AlWTi2 (P4/mmm) / optPBE-vdW / elastic constant C13 99.89 GPa / elastic constant C33 199.8 GPa / elastic constant C44 77.22 GPa / Poisson's ratio (Hill average) 0.290 / longitudinal speed of sound in a polycrystal 5.481 km/s / transverse speed of sound in a polycrystal 2.982 km/s
GaBN2 (P-4m2) / GGA-PBEsol / elastic constant C13 176.2 GPa / elastic constant C33 503.0 GPa / elastic constant C44 214.7 GPa / Poisson's ratio (Hill average) 0.223 / Vickers hardness (empirical estimate) 27.09 GPa / longitudinal speed of sound in a polycrystal 9.666 km/s
Mg3STe2 (P3m1) / GAM / elastic constant C13 22.95 GPa / elastic constant C33 63.48 GPa / elastic constant C44 13.28 GPa / Poisson's ratio (Hill average) 0.316 / longitudinal speed of sound in a polycrystal 4.156 km/s / transverse speed of sound in a polycrystal 2.158 km/s
tetragonal zircon bismuth vanadate / r²SCAN / elastic constant C13 90.59 GPa / elastic constant C33 286.1 GPa / elastic constant C44 37.01 GPa / Poisson's ratio (Hill average) 0.363 / longitudinal speed of sound in a polycrystal 5.306 km/s / transverse speed of sound in a polycrystal 2.458 km/s
HfCdN2 (P3m1) / GGA-PBEsol / elastic constant C13 103.5 GPa / elastic constant C33 347.5 GPa / elastic constant C44 26.10 GPa / Poisson's ratio (Hill average) 0.346 / longitudinal speed of sound in a polycrystal 5.208 km/s / transverse speed of sound in a polycrystal 2.529 km/s
LiSrSb (P63/mmc) / WC / elastic constant C13 20.83 GPa / elastic constant C33 50.95 GPa / elastic constant C44 33.14 GPa / Poisson's ratio (Hill average) 0.174 / longitudinal speed of sound in a polycrystal 4.213 km/s / transverse speed of sound in a polycrystal 2.647 km/s
InAuPd2 (P4/mmm) / r²SCAN / elastic constant C13 130.3 GPa / elastic constant C33 206.0 GPa / elastic constant C44 75.41 GPa / Poisson's ratio (Hill average) 0.336 / longitudinal speed of sound in a polycrystal 4.188 km/s / transverse speed of sound in a polycrystal 2.083 km/s
Ga7AlSe8 (P3m1) / r2SCAN+D3(BJ) / elastic constant C13 9.07 GPa / elastic constant C33 32.86 GPa / elastic constant C44 8.73 GPa / Poisson's ratio (Hill average) 0.241
Zn3Cu2MgO6 (P31m) / GGA-PBEsol / elastic constant C13 115.7 GPa / elastic constant C33 202.7 GPa / elastic constant C44 23.07 GPa / largest spin moment on one atom 0.587 μB / Poisson's ratio (Hill average) 0.408 / longitudinal speed of sound in a polycrystal 5.795 km/s
NiPt2CoW2 (P4mm), lattice fixed to that of Fe2CoPt2Ni / r²SCAN / elastic constant C13 312.9 GPa / elastic constant C33 493.2 GPa / elastic constant C44 230.7 GPa / largest spin moment on one atom 1.938 μB / Poisson's ratio (Hill average) 0.308 / longitudinal speed of sound in a polycrystal 5.658 km/s
Al2InScN4 (P3m1) / GGA-PBEsol / elastic constant C13 112.5 GPa / elastic constant C33 271.4 GPa / elastic constant C44 61.07 GPa / Poisson's ratio (Hill average) 0.314 / longitudinal speed of sound in a polycrystal 7.628 km/s / transverse speed of sound in a polycrystal 3.975 km/s
PtPd2Au (P4/mmm) / DFT-LDA / elastic constant C13 213.3 GPa / elastic constant C33 275.1 GPa / elastic constant C44 84.77 GPa / Poisson's ratio (Hill average) 0.386 / longitudinal speed of sound in a polycrystal 4.317 km/s / transverse speed of sound in a polycrystal 1.858 km/s
Ni4Cu5 (I4/mmm) / GGA-PBEsol / elastic constant C13 167.4 GPa / elastic constant C33 247.3 GPa / elastic constant C44 114.1 GPa / largest spin moment on one atom 0.123 μB / Poisson's ratio (Hill average) 0.330 / longitudinal speed of sound in a polycrystal 5.595 km/s
SnNi4 (R-3m) / r²SCAN / elastic constant C13 116.9 GPa / elastic constant C33 264.9 GPa / elastic constant C44 70.50 GPa / largest spin moment on one atom 0.853 μB / Poisson's ratio (Hill average) 0.365 / longitudinal speed of sound in a polycrystal 4.849 km/s
WC-type tantalum carbide / GGA-PBEsol / elastic constant C13 147.8 GPa / elastic constant C33 787.1 GPa / elastic constant C44 86.81 GPa / Poisson's ratio (Hill average) 0.295 / longitudinal speed of sound in a polycrystal 5.978 km/s / transverse speed of sound in a polycrystal 3.222 km/s [experiment: TaC (Fm-3m): Poisson's ratio 0.24 (experiment of Brown et al. 1966)]
GaAgGeSe4 (I-4) / vdW-DF-C09 / elastic constant C13 35.27 GPa / elastic constant C33 59.45 GPa / elastic constant C44 30.14 GPa / Poisson's ratio (Hill average) 0.287 / longitudinal speed of sound in a polycrystal 3.530 km/s / transverse speed of sound in a polycrystal 1.930 km/s
Al2Ni3Mn (P4/mmm) / GGA-PBEsol / elastic constant C13 155.9 GPa / elastic constant C33 202.4 GPa / elastic constant C44 125.7 GPa / largest spin moment on one atom 3.417 μB / magnetocrystalline anisotropy (positive for an easy axis) -0.004 meV/atom / magnetocrystalline anisotropy per volume (positive for an easy axis) -0.058 MJ/m³
CdS (cadmium sulfide) (R-3m) / r2SCAN+D3(BJ) / elastic constant C13 10.78 GPa / elastic constant C33 30.39 GPa / elastic constant C44 5.28 GPa / Poisson's ratio (Hill average) 0.369 [experiment: CdS (hexagonal, P63mc): Poisson's ratio 0.38 (polycrystal, 293 K)]
Ni4PdMnFe2 (P4/mmm) / DFT-LDA / elastic constant C13 163.2 GPa / elastic constant C33 323.7 GPa / elastic constant C44 141.8 GPa / largest spin moment on one atom 2.885 μB / magnetocrystalline anisotropy (positive for an easy axis) 0.008 meV/atom / magnetocrystalline anisotropy per volume (positive for an easy axis) 0.124 MJ/m³
Pd2Co7 (P-62m) / r²SCAN / elastic constant C13 124.5 GPa / elastic constant C33 376.3 GPa / elastic constant C44 3.24 GPa / largest spin moment on one atom 2.037 μB / Poisson's ratio (Hill average) 0.446 / longitudinal speed of sound in a polycrystal 4.924 km/s
PdFe7 (I4/mmm) / r²SCAN / elastic constant C13 150.6 GPa / elastic constant C33 251.3 GPa / elastic constant C44 96.52 GPa / largest spin moment on one atom 2.992 μB / orbital moment of the most magnetic element 0.044 μB / Poisson's ratio (Hill average) 0.324
MgFe2MnN (P4/mmm) / SOGGA / elastic constant C13 121.5 GPa / elastic constant C33 426.6 GPa / elastic constant C44 109.6 GPa / largest spin moment on one atom 1.425 μB / magnetocrystalline anisotropy (positive for an easy axis) -0.020 meV/atom / magnetocrystalline anisotropy per volume (positive for an easy axis) -0.306 MJ/m³
ZnAg2SiTe4 (I-4) / GGA-PBEsol / elastic constant C13 44.21 GPa / elastic constant C33 63.62 GPa / elastic constant C44 24.88 GPa / Poisson's ratio (Hill average) 0.341 / longitudinal speed of sound in a polycrystal 3.590 km/s / transverse speed of sound in a polycrystal 1.763 km/s
LaHI2 (P63/mmc) / vdW-DF / elastic constant C13 4.84 GPa / elastic constant C33 17.40 GPa / elastic constant C44 4.01 GPa / Poisson's ratio (Hill average) 0.254